DFT results

- La-Ru-Ni-Ga compound LaRuNiGa₂ in P4/nmm, (100)-oriented surface, 8.7-Å-thick slab: r2SCAN meta-GGA (remark: doubtful) mean density of states in a window of roughly ±0.2 eV centred on EF 0.526 states/eV per atom
- WTe2, Se substituting for Te in a sheet, 7.14% Se: r2SCAN meta-GGA (remark: doubtful) valence band maximum below the vacuum level 4.91 eV
- Sr2IrGe in R3m: DFT (PBEsol) E_f -0.48 eV per atom
- tantalum selenide (Ta₂Se₃) in P2₁/m: DFT (PBEsol) a 6.511 Å, b-axis length 3.360 Å, lattice constant c 9.130 Å, mass density 10.26 g cm⁻³, ⟨dNN⟩ 2.565 Å, β (conventional cell) 103.8 °; vs expt.: a = 6.495, b = 3.408, c = 9.206 Å (cell quoted from ICSD 42982, on the paper's own axes), density 10.04 g/cm³ (Mo2S3 type, X-ray density, X-ray diffraction)
- LiAgAlGaS₄ in I-4: PET-OMAD-S+D3(BJ) (machine-learned potential) average volume per atom 19.5 Å³ per atom
- Ti-Pd-Cu compound TiPd₅Cu₂ in I4/mmm, (100)-oriented surface, 7.9-Å-thick slab: r2SCAN meta-GGA E_vac − EF 4.61 eV
- Zr-Nb-Pd compound Zr₄NbPd₃ in P4/mmm, (110)-oriented surface, 12.0-Å-thick slab: HSE06 hybrid DFT E_vac − EF 3.91 eV
- Ti-Pt compound TiPt₈ in I4/mmm, Ge_Pt defect (next to 11 Pt and 1 Ti), 2.5% Ge doping: rev-vdW-DF2 mean density of states in a window of roughly ±0.4 eV centred on EF 0.805 states/eV per atom
- beryllium cadmium tin arsenide (BeCdSn₂As₄) in I-42m: DFT-LDA calculated gap between the highest occupied and lowest unoccupied levels 0.000 eV
- Be2CuGaTe4 in I-42m, Se substituting for Te, 1 in 16: r2SCAN0 calculated widest gap in the density of states around EF 2.489 eV, calculated gap between the highest occupied and lowest unoccupied levels 2.489 eV
- Y-Sc-Au-Ag compound YScAuAg, (110) surface slab, roughly 10 angstroms thick: DFT-LDA mean density of states in a window of roughly ±0.2 eV centred on EF 0.913 states/eV per atom
- BaMnP₂O₇ in P-1, V_P[0] defect (site 1 of 2), 44 atoms/cell: DFT (PBEsol) M_tot per cell 15 μB, maximum atom-resolved spin moment 3.328 μB
- gold cobalt sulfide (AuCoS₂) in R-3m: r2SCAN meta-GGA average electron effective mass 0.50 m_e
- Bi₃AsS₆ in Cmc2₁, Se_S defect (next to 1 As and 3 Bi), site fraction 1/24: DFT (PBEsol) substitution energy E_sub 0.08 eV
- GeO in Imm2, sheet, 2 layers: DFT-LDA valence band maximum below the vacuum level 5.89 eV
- VPt₂S₃Se₃ in Cm, 2D sheet, 2 ML: TASK (remark: doubtful) EA 4.78 eV